Simulation summary

According to r2SCAN, W₂Ta₃ in Fmmm (remark: without LO-TO splitting) has a highest phonon wavenumber at q = 0 (without LO–TO splitting) of 190 cm^-1. At the EAM (force field) level, Ti₃Ni₅ in Im3̄m (remark: without LO-TO splitting) shows a highest phonon wavenumber at q = 0 (without LO–TO splitting) of 337 cm^-1. At the r2SCAN level, SiPb in Fm3̄m (remark: without LO-TO splitting) shows a highest phonon wavenumber at q = 0 (without LO–TO splitting) of 175 cm^-1. According to PBE, Cu₂AlGaS₄ in P3̄m1 (remark: without LO-TO splitting) has a highest phonon wavenumber at q = 0 (without LO–TO splitting) of 461 cm^-1. According to PBE+D3, AlBNP in P-6m2 (remark: without LO-TO splitting) has a highest phonon wavenumber at q = 0 (without LO–TO splitting) of 1025 cm^-1. According to PBEsol, B2 BeNi (remark: without LO-TO splitting) has a highest phonon wavenumber at q = 0 (without LO–TO splitting) of 500 cm^-1. According to r2SCAN, MgZn2Te3 in P63mc (remark: without LO-TO splitting) has a highest phonon wavenumber at q = 0 (without LO–TO splitting) of 295 cm^-1. At the PBEsol level, BaMg3Al2Nb2O12 in I4mm (remark: without LO-TO splitting) shows a highest phonon wavenumber at q = 0 (without LO–TO splitting) of 942 cm^-1. At the PBEsol level, AlSc₃N₄ in Pmmm (remark: without LO-TO splitting) shows a highest phonon wavenumber at q = 0 (without LO–TO splitting) of 680 cm^-1. At the PET-MAD-S 1.6+D3(BJ) (machine-learned potential) level, Al₄Se₃S in P3m1 (remark: without LO-TO splitting) shows a highest phonon wavenumber at q = 0 (without LO–TO splitting) of 456 cm^-1. At the PBE level, K2TaBiO6 in Fm-3m (remark: without LO-TO splitting) shows a highest phonon wavenumber at q = 0 (without LO–TO splitting) of 785 cm^-1. According to LDA, GaAs (+1.6% uniaxial strain along [110]) (remark: without LO-TO splitting) has a highest phonon wavenumber at q = 0 (without LO–TO splitting) of 272 cm^-1. As measured, unstrained GaAs (F-43m) has a highest zone-centre phonon of 269.1 cm⁻¹ (polycrystal, 295 K, micro-Raman). According to MACE-MPA-0 (machine-learned potential), Ir₈Ge₃Si in Pmm2 (remark: without LO-TO splitting) has a highest phonon wavenumber at q = 0 (without LO–TO splitting) of 353 cm^-1. According to PBE, CdZn₂Te₃ in I4̄m2 (+4.5% shear strain between [001] and [110]) (remark: without LO-TO splitting) has a highest phonon wavenumber at q = 0 (without LO–TO splitting) of 176 cm^-1. At the LDA level, VSi in Cmmm (remark: without LO-TO splitting) shows a highest phonon wavenumber at q = 0 (without LO–TO splitting) of 439 cm^-1. At the MACE-MPA-0+D3(BJ) (machine-learned potential) level, LaScTa₂O₈ in C2 (remark: without LO-TO splitting) shows a highest phonon wavenumber at q = 0 (without LO–TO splitting) of 782 cm^-1. According to GFN1-xTB (tight binding), In₅AlP₄As₂ in P3m1 (remark: without LO-TO splitting) has a highest phonon wavenumber at q = 0 (without LO–TO splitting) of 408 cm^-1. According to MACE-MPA-0 (machine-learned potential), SbTaN₂O in Fmmm (remark: without LO-TO splitting) has a highest phonon wavenumber at q = 0 (without LO–TO splitting) of 858 cm^-1. According to r2SCAN, L12 TaIr₃ in Pm3̄m (+2.25% biaxial strain in the (001) plane, other dimensions held) (remark: without LO-TO splitting) has a highest phonon wavenumber at q = 0 (without LO–TO splitting) of 161 cm^-1. At the PET-MAD-S 1.6 (machine-learned potential) level, Cs₄WSeO₆ in P3 (remark: without LO-TO splitting) shows a highest phonon wavenumber at q = 0 (without LO–TO splitting) of 932 cm^-1. At the PBEsol level, SnSi3O8 in Fmm2 (remark: without LO-TO splitting) shows a highest phonon wavenumber at q = 0 (without LO–TO splitting) of 1190 cm^-1. According to PBE+D3(BJ), WMoS₂Se₂ in P6̄m2 (-1.5% biaxial strain in the (0001) plane) (remark: without LO-TO splitting) has a highest phonon wavenumber at q = 0 (without LO–TO splitting) of 463 cm^-1. According to PET-MAD-S 1.6 (machine-learned potential), a free-standing 2D crystal of NbSe₂ (+1% biaxial strain in its plane) (remark: without LO-TO splitting) has a highest phonon wavenumber at q = 0 (without LO–TO splitting) of 274 cm^-1. According to MACE-MPA-0 (machine-learned potential), Cu2MgSi2O6 in R-3 (remark: without LO-TO splitting) has a highest phonon wavenumber at q = 0 (without LO–TO splitting) of 967 cm^-1.